According to PBE+U, La2FeAlO6 (P4/mmm) (at 20 gigapascals) (remark: doubtful) has a total magnetic moment per atom of 0.47 μ_B/atom.
According to GGA-PBE, B2 CoFe (Pm-3m) has a total magnetic moment per atom of 2.28 μ_B/atom. Measurements on it find a saturation moment per atom of 2.42 μB (magnetization).
According to DFT-LDA, HfMoZrTiO8 (P2) has a total magnetic moment per atom of 0.16 μ_B/atom.
According to LDA (VWN), AuMn (Pm-3m) (remark: not the ground state) has a total magnetic moment per atom of 1.97 μ_B/atom.